Computed values

The (1 1 0) facet of Mn3FeNi2 (#123) (4.0 Å film) was studied in LDA+SOC, where its electronic DOS in a window of about ±0.2 eV centered on the Fermi energy equals 1.014 states/eV per atom, its maximum atom-resolved spin moment equals 3.520 μB and its largest absolute orbital contribution to an atom's magnetic moment equals 0.048 μB.
Ba3SrO8 (Fmmm) was studied in DFT (LDA) (remark: doubtful: it includes the strain energy of another functional's geometry), where its alloy formation enthalpy from the Immm parent compounds SrO2 and BaO2 equals 10.78 meV/atom.
Within PET-OMat-S (machine-learned potential), a neutral sulfur vacancy defect (site 3 of 3) in TiSn3S4Te4 (#8) (24-atom cell, from the pure elements) (remark: doubtful: the cell, or its vacuum, may be too small for this result) is found to have a formation energy E_f of 0.18 eV.
The (11-20) facet of SrPdTe (#187) (4.6 Å film) was studied in DFT (r2SCAN), where its specific surface energy equals 0.66 J/m².
Within hybrid DFT (HSE06), Ba substituting for La (site 3 of 4) in LaP2 (Cc) (1 in 8) is found to have a calculated largest energy gap near the Fermi level of 0.930 eV and a calculated occupied-unoccupied gap of 0.000 eV.
Within hybrid DFT (HSE06), BeZn8Te9 (Cm) (close pair) is found to have a closest separation of the Be atom pair of 4.216 angstrom.
Within optB88-vdW, a substitutional antimony impurity at the tin site in MgTi4SnC2 (#187) (1 in 4) is found to have an electronic DOS in a window of about ±0.4 eV centered on the Fermi energy of 0.621 states/eV per atom.
Mo8Rh4Al3Ni (#139) was studied in PET-OMat-S (machine-learned potential), where its K0 equals 214 GPa.
thortveitite (Sc2Si2O7) (C2/m) was studied in DFT (PBEsol), where its shear modulus (VRH average) equals 72.49 GPa, its VRH-averaged elastic modulus E equals 190.0 GPa, its VRH Poisson's ratio equals 0.311, its longitudinal sound speed in the polycrystalline material equals 8.828 km s⁻¹, its transverse elastic wave velocity in the polycrystal equals 4.626 km s⁻¹ and its elastic-constant Debye temperature TD equals 682.5 K. In the lab, it shows a Young's modulus of 229 GPa (beta (type C), ceramic, 300 K, nanoindentation).
A substitutional manganese impurity at the magnesium site (3-fold site) in low-pressure Mg3BN3 (1 in 24) was studied in PBEsol+DMFT, where its largest lasting magnetic moment of any d shell in the paramagnetic regime equals 4.713 μB and its largest equal-time local magnetic moment of any d shell equals 4.743 μB.
Within vdW-DF, a sheet of SnO (Pca21) (1 layer) is found to have a harmonic mean of the directional hole effective masses of 1.361 m_e.
Pt3Cu4 (#139) was studied in DFT (r2SCAN), where its formation energy from the elements equals -0.12 eV/atom.